Boltzmann equation in r2SCAN run on Be2SnGeP4 (space group I-42m, No. 121) finished: share of the lattice thermal conductivity that is tunnelling between modes at 300 K by the Boltzmann equation in r2SCAN = 0.26 %, ratio of the best direction's lattice thermal conductivity to the worst's at 300 K by the Boltzmann equation in r2SCAN = 1.63, lattice thermal conductivity in its worst direction at 300 K by the Boltzmann equation in r2SCAN = 29.62 W/(m K), mean width of the phonons, as a share of their frequency, at 300 K by the Boltzmann equation in r2SCAN = 0.31 %, mean lattice thermal conductivity in r2SCAN at 300 K = 42.0 W/(m K)
at 0 K, r2SCAN+rVV10 run on KB18N18(N3) (space group Pm, No. 6) finished: largest clamped Pockels coefficient r = 4.79 pm/V, largest clamped n³r = 37.3 pm/V, clamped n³r over the permittivity along the field in the best direction = 6.11 pm/V
r2SCAN run on (10-14)-oriented Re3B surface (space group R-3c, No. 167) finished: work function = 4.66 eV
Meep, on r2SCAN run on C11b niobium disilicide (space group I4/mmm, No. 139) finished: wire-grid extinction ratio at 365 nm = 45.9 dB, wire-grid transmittance at 365 nm = 61 %
HSE06 run on Sr4BiSbTe (space group I212121) finished: calculated band gap = 1.83 eV
r2SCAN run on FePd (iron palladium) (space group P4/nmm, No. 129) finished: density = 9.82 g/cm³, energy above competing phases = 9 meV/atom, cohesive energy = 4.50 eV/atom, states at Fermi level = 0.61 per eV per atom
Boltzmann equation in the hybrid HSE06 run on LiAlGeSi6As2 (space group P3m1, No. 156) finished: share of the lattice thermal conductivity that is tunnelling between modes at 300 K by the Boltzmann equation in HSE06 = 0.46 %, ratio of the lattice thermal conductivity in HSE06 at 300 K in the best direction to that in the worst = 8.2, lattice thermal conductivity in HSE06 at 300 K in the worst direction = 4.44 W/(m K), mean width of the phonons, as a share of their frequency, in HSE06 at 300 K = 0.5 %, mean lattice thermal conductivity at 300 K by the Boltzmann equation in HSE06 = 25.81 W/(m K)
r2SCAN run on Al5BO5 (space group R3) finished: density = 2.70 g/cm³, energy above competing phases = 179 meV/atom, cohesive energy = 5.82 eV/atom
HSE06 run on Ba3LaAlGeO8 (space group Pc, No. 7) finished: calculated least direct gap = 5.66 eV, calculated band gap with spin-orbit coupling = 5.56 eV
r2SCAN run on MoTc4Si3 (space group I4/mcm), (112) surface finished: surface energy = 2.35 J/m²
r2SCAN+U run on CuPtO2 (space group Pmna), temperature: 300 finished: share of the heat-carrying phonons' scattering that is by four-phonon collisions at 300 K by the Boltzmann equation in r2SCAN+U = 14.3 %, free path beyond which half of the heat is carried at 300 K by the Boltzmann equation in r2SCAN+U = 193.4 nm, rise in the lattice thermal conductivity in r2SCAN+U at 300 K with one isotope of each element = 2.3 %
ensemble Monte Carlo (on r2SCAN's valleys corrected by HSE06) run on Ag2ZnSnS4 (space group Pc), bands: hse06, direction: fastest, kelvin: 300, field: 100, length: 50 finished: mean velocity of electrons over their first 50 nm at 100 kV/cm = 2.59 10⁷ cm/s, electron mobility along the field by Monte Carlo = 710 cm²/(V s)
r2SCAN+rVV10 run on NbTeOF7 (space group Cm, No. 8) finished: net magnetic moment = 0.00 μB per atom
the Bethe-Salpeter equation (on r2SCAN's bands) run on Sb2O(SeO3)2 (space group Imm2, No. 44) finished: binding energy of the lowest singlet exciton by the Bethe-Salpeter equation = 0.972 eV, height of the first bright exciton above the lowest singlet = 0.000 meV, separation of the lowest singlet from the first that isn't dark = 0.000 meV, total oscillator strength of the first bright exciton = 2.21 per nm³, best-polarised oscillator strength of the first bright exciton = 6.6 per nm³, height of the lowest singlet exciton above the lowest triplet = 877.6 meV
r2SCAN run on Na5Cr3O6 (space group R-3m, No. 166) finished: net magnetic moment = 0.00 μB per atom
r2SCAN run on ScZr2C3 (space group Immm, No. 71), spin-orbit: if heavy finished: phonon-limited resistivity at 300 K along the best direction in r2SCAN, with any correction for spin-orbit coupling = 8.31 μΩ cm, ratio of the highest to the lowest resistivity by direction in r2SCAN, with any correction for spin-orbit coupling = 1.44, phonon-limited resistivity at 77 K by Ziman's formula in r2SCAN, with any correction for spin-orbit coupling = 0.39 μΩ cm, rise of the phonon-limited resistivity with temperature at 300 K = 0.513 % per K, Drude lifetime of the electrons at 300 K in r2SCAN, with any correction for spin-orbit coupling = 18.7 fs, plasma energy in r2SCAN, with any correction for spin-orbit coupling = 5.14 eV
r2SCAN run on Sr2Fe2O5 (space group Pbam, No. 55) finished: net magnetic moment = 0.00 μB per atom
r2SCAN run on Mn3P (space group I4mm, No. 107) finished: shear modulus = 40 GPa, Young's modulus = 105 GPa
HSE06 with spin-orbit coupling where it matters, at 300 K run on Be3SiAs2Se2 (space group P-4m2, No. 115) finished: density-of-states mass of the electrons in HSE06 = 0.73 mₑ
r2SCAN+rVV10 run on Cs2W3Mo3Te3Se3 (space group P-6, No. 174), temperature: 300 finished: lattice thermal conductivity in its best direction at 300 K by the Boltzmann equation in r2SCAN = 4.51 W/(m K), mean lattice thermal conductivity with one isotope of each element at 300 K by the Boltzmann equation in r2SCAN = 1.82 W/(m K), share of the heat-carrying phonons' scattering that is by four-phonon collisions at 300 K by the Boltzmann equation in r2SCAN = 8.9 %, free path beyond which half of the heat is carried at 300 K by the Boltzmann equation in r2SCAN = 15.6 nm, lattice thermal conductivity along a at 300 K by the Boltzmann equation in r2SCAN = 0.41 W/(m K), lattice thermal conductivity along b at 300 K by the Boltzmann equation in r2SCAN = 0.41 W/(m K)
HSE06 run on La4Si3 (space group I-43d, No. 220) finished: density = 5.23 g/cm³, energy above competing phases = -5 meV/atom
r2SCAN+U run on V3O7 (space group C2/c) (remark: the magnetic order is undecided) finished: net magnetic moment = 0.10 μB per atom
r2SCAN run on Mn5RuAl3B6 (space group Amm2, No. 38) finished: calculated band gap = 0.00 eV
r2SCAN run on (211)-oriented BaAgCuSiTe4 surface (space group I-4, No. 82) finished: surface energy = 0.29 J/m²
HSE06 run on InTe (indium monotelluride) (space group P6_3/mmc, No. 194) finished: calculated least direct gap = 1.09 eV, calculated band gap with spin-orbit coupling = 0.90 eV [experiment: InTe (P63/mmc): band gap 1.8 eV (film, 2 layers, scanning tunnelling spectroscopy), band gap 2.1 eV (film, 1 layer, scanning tunnelling spectroscopy)]
Boltzmann equation in r2SCAN run on Ba3Ru2O10 (space group P-1, No. 2) finished: share of the lattice thermal conductivity that is tunnelling between modes in r2SCAN at 300 K = 17 %, mean width of the phonons, as a share of their frequency, in r2SCAN at 300 K = 3.3 %
r2SCANh run on Sr4As2O (space group I4/mmm, No. 139) finished: calculated least direct gap = 2.08 eV, calculated band gap with spin-orbit coupling = 1.94 eV, density = 4.47 g/cm³, energy above competing phases = -44 meV/atom
r2SCAN run on La2ZnSnO6 (space group P21/c) finished: formation energy = -2.78 eV per atom
the Bethe-Salpeter equation (on r2SCAN's bands) run on NaCaSnBrCl4 (space group P2_1/c, No. 14) finished: binding energy of the lowest singlet exciton by the Bethe-Salpeter equation = 0.711 eV
HSE06 run on Cu2CdGeTe2S2 (space group C2, No. 5) finished: calculated least direct gap = 1.04 eV
r2SCAN+rVV10 run on SbTe2 (space group P2_1/c, No. 14) finished: formation energy = -0.08 eV per atom
r2SCAN run on Tb2InGe2 (space group P4/mbm, No. 127) (remark: 4f levels left out) finished: calculated band gap = 0.00 eV